Computed values

Crystal	Symmetry	Theory	Remark	Energy of formation [eV per atom]	experimental value
Lu₅Ge₃	P6₃/mcm	OFR2	-	-0.84	formation enthalpy -744.8 kJ/mol (298.15 K)
C40 TaSi₂	P6₄22	PET-OMat (a learned potential that was trained on PBE), at its own relaxed structure and not DFT's	-	-0.47	formation enthalpy -28.5 kcal/mol (hexagonal, 298 K)
NdFeO₃	Pnma	LDA	-	-2.65	formation enthalpy -1358 kJ/mol (298.15 K, solid-state electrochemical cells and DSC)
m-Li₂ZrO₃	-	PBE	-	-2.73	formation enthalpy -1760.2 kJ/mol (298.15 K)
Na₂ZnSn₂S₆	Fdd2	HSEsol	-	-0.81	-
Ti₃AlC₂	P6₃/mmc	PBEsol	-	-0.83	-
rock-salt ZrN	-	HSEsol	-	-1.99	formation enthalpy -367.8 kJ/mol (powder, combustion calorimetry)
RhPb	P6/mmm	r2SCAN	-	-0.14	formation enthalpy -33 kJ/mol, or -0.171 eV/atom (high-temperature direct synthesis calorimetry)
D022 TaAl₃	-	BEEF-vdW, with its ensemble's spread	-	-0.33	formation enthalpy -26.1 kcal/mol (298 K)
Ba₆BiB₃S₁₂	P2₁/c	BLYP	it relaxed far from the starting structure	-1.50	-
B2 ScAl	Pm-3m	MACE-MPA-0 (a learned potential that was trained on PBE), at its own relaxed structure and not DFT's	-	-0.45	-
δ-AuSn	P6₃/mmc	optB88-vdW	-	-0.18	formation enthalpy -30.5 kJ/mol (hexagonal, 298 K)